DFT results

With rev-vdW-DF2, we obtain for FeZnTe2 (P-4m2) (+3.6% uniaxial strain along [110]) a lattice parameter a of 4.082 Å, a c-axis lattice parameter of 6.046 Å, a ρ of 6.214 g/cm^3, an average nearest-neighbor distance of 2.663 Å, a shortest Fe–neighbor distance in the first coordination shell of 2.663 Å and a largest Fe–ligand distance in the first coordination shell of 2.960 Å.

Calculations on monoclinic In₃Ag₅O₄ (Pm) with PBEsol (remark: doubtful: it includes the strain energy of another functional's geometry) yield a ΔEf of -0.29 eV per atom.

With PBE+D3, we obtain for trigonal tellurium (-0.8% (0001) biaxial strain) (remark: without LO-TO splitting) an ω_max(Γ) of 131 cm-1. Experimentally, unstrained Te (crystalline tellurium, P3121) has a highest zone-centre phonon of 142 cm⁻¹ (Raman scattering).

With PBEsol, we obtain for monoclinic K₂TaNbO₆ (Pm) (-0.75% (001) biaxial strain) (remark: without LO-TO splitting) an ω_max(Γ) of 831 cm-1.

Calculations on Mn2ZrTiO6 (R3) (-1.5% biaxial strain in the (0001) plane) with LDA yield a total magnetic moment per atom of 0.00 μB per atom.

Calculations on orthorhombic Mn₃CoNi₄ (Cmmm) (-0.8% (001) biaxial strain) with PBE yield a largest Co–ligand distance in the first coordination shell of 2.680 Å and an ε⊥ (normal to the (001) plane) of 0.729 %.

With PBEsol, we obtain for cubic niobium iron antimonide (F4̄3m) (uniaxially strained by +4.5% along [001]) a ρ of 8.575 g/cm^3, an average nearest-neighbor distance of 2.574 Å, a shortest Sb–neighbor distance in the first coordination shell of 2.574 Å, a largest Sb–ligand distance in the first coordination shell of 2.574 Å and an average lateral strain of -0.985 %.

With r2SCAN, we obtain for cubic KRbInLiCl₆ (F4̄3m) a ΔEf of -1.89 eV per atom.

Calculations on SrZn2N2 (P-3m1) with PBE yield a volume of 13.9 A^3/atom.

With r²SCAN+rVV10, we obtain for monoclinic W₃NbS₄Te₄ (Pm) (-1.2% (010) biaxial strain) a density of electronic states g(E) within roughly 0.4 eV on either side of the Fermi level of 0.316 states/eV per atom.

With PBE, we obtain for rhombohedral strontium stannate (R3̄) (remark: doubtful) a harmonic average of the effective mass of holes over crystal directions of 2.579 m_e.

Calculations on tetragonal silica (I4/mcm) with rev-vdW-DF2 yield a me* of 0.46 m_e. In experiments on SiO2 (amorphous), the electron mass is 0.5 m_e (film, tunnelling effective mass, thermally grown thin oxide, Fowler-Nordheim tunnelling).

Calculations on monoclinic Mg₃Zn₅S₄Se₄ (Pm) (uniaxially strained by -1.5% along [010]) with MACE-MPA-0 (machine-learned potential) yield an energy relative to the unstrained structure of 1.095 meV atom⁻¹ and a uniaxial stress σ (positive in tension) of -1.018 GPa.

With PET-OMat-S (machine-learned potential), we obtain for monoclinic LiPd₂FeO₄ (C2/m) (under biaxial strain of +3% in the (010) plane, other dimensions fixed) an energy relative to the unstrained structure of 19.69 meV atom⁻¹ and an average in-plane normal stress (+ tensile, − compressive) of 8.552 GPa.

With PBE+D3(BJ), we obtain for trigonal InAl₂As₃ (P3m1) (remark: without LO-TO splitting) an ω_max(Γ) of 370 cm-1.

With MACE-MPA-0 (machine-learned potential), we obtain for cubic La₂MnTiO₆ (Fm3̄m) a softest optical mode frequency at q = 0 (negative if unstable) of -248.4 cm-1.